Within SevenNet-0 (machine-learned potential), Sc₂ZrNiCu₂Ga₃ (space group Imm2) is found to have a mean atomic volume of 16.3 A^3/atom.

C₆H₁₂Se₂ (space group P1̄) was studied in r²SCAN+D3(BJ)-ATM, where its mean atomic volume equals 10.5 A^3/atom.

W₅Mo₇ (space group P2/m) was studied in DFT (PBEsol), where its mean atomic volume equals 15.5 A^3/atom.

cesium hexafluoroiodate(V) (space group R3̄m) was studied in r2SCAN meta-GGA, where its mean atomic volume equals 19.8 A^3/atom.

YLuH2O2S2 (space group Pm) (-1.2% biaxial strain in the (001) plane) was studied in PET-OMAD-S (machine-learned potential), where its mean atomic volume equals 14.5 A^3/atom.

Pd₇In (space group I4/mmm) (-4.5% uniaxial strain along [001]) was studied in GFN1-xTB (tight binding), where its mean atomic volume equals 15.8 A^3/atom.

AgInS2 (space group Ama2) was studied in r2SCAN meta-GGA, where its mean atomic volume equals 24.7 A^3/atom. Experiment gives AgInS2 (R-3m) a volume of 19.76 Å³/atom (diffraction).

Mg₂AgF₅ (space group Cmcm) (-2% biaxial strain in the (001) plane) was studied in HSE06 hybrid DFT, where its mean atomic volume equals 12.4 A^3/atom.

Within HSE06 hybrid DFT, CsSrBi (space group P4/nmm) (at 3 GPa) is found to have a mean atomic volume of 43.6 A^3/atom.

TaW₇ (space group C2/m) (+1.6% uniaxial strain along [100]) was studied in GFN1-xTB (tight binding), where its mean atomic volume equals 16.8 A^3/atom.

HfZrMoS₆ (space group P3̄1c) was studied in r²SCAN+D3(BJ) (remark: doubtful: the cells may be in different spin or electronic states, so their differences needn't come from the stated change), where its mean atomic volume equals 21.0 A^3/atom.

Ti₂Mo₂CN (space group Imm2) was studied in r2SCAN meta-GGA, where its mean atomic volume equals 12.6 A^3/atom.

Within AM05, LaCuS₃ (space group R3̄c) is found to have a mean atomic volume of 19.2 A^3/atom.

Within PET-MAD-S 1.6 (machine-learned potential), NaLa₂TlSe₃S (space group Pm) is found to have a mean atomic volume of 30.0 A^3/atom.

Within r2SCAN meta-GGA, Cd₄Zn₃S₂Se₅ (space group R3m) is found to have a mean atomic volume of 20.4 A^3/atom.

Within DFT (PBEsol), NiPdAuZn₃ (space group I4/mmm) (-0.75% biaxial strain in the (110) plane) is found to have a mean atomic volume of 13.4 A^3/atom.

Within HSE06 hybrid DFT, stannite copper zinc germanium sulfide (space group I4̄2m) is found to have a mean atomic volume of 18.8 A^3/atom.

ordered In₀.₂₅Ga₀.₅Al₀.₂₅Sb (space group C2) was studied in SevenNet-l3i5+D3(BJ) (machine-learned potential), where its mean atomic volume equals 29.9 A^3/atom.

Within MACE-MPA-0 (machine-learned potential), cadmium titanate (space group Pnma) is found to have a mean atomic volume of 11.4 A^3/atom. Experiment gives CdTiO3 (Pna21) a volume of 11.03 Å³/atom (diffraction).

Within vdW-DF2, Sc₂ZnSb₄ (space group P4̄m2) (-0.8% biaxial strain in the (001) plane) is found to have a mean atomic volume of 27.2 A^3/atom.

Within r²SCAN+D3(BJ), HfTaSe4 (space group P-3m1) is found to have a mean atomic volume of 23.5 A^3/atom.

Fe4PdMn4 (space group I4/mmm) was studied in r2SCAN meta-GGA, where its mean atomic volume equals 13.8 A^3/atom.

Within r²SCAN+rVV10, BaPbTa2S6 (space group P4/mmm) is found to have a mean atomic volume of 22.4 A^3/atom.

KAg₃F₆ (space group Cmmm) was studied in DFT (PBEsol), where its mean atomic volume equals 16.3 A^3/atom.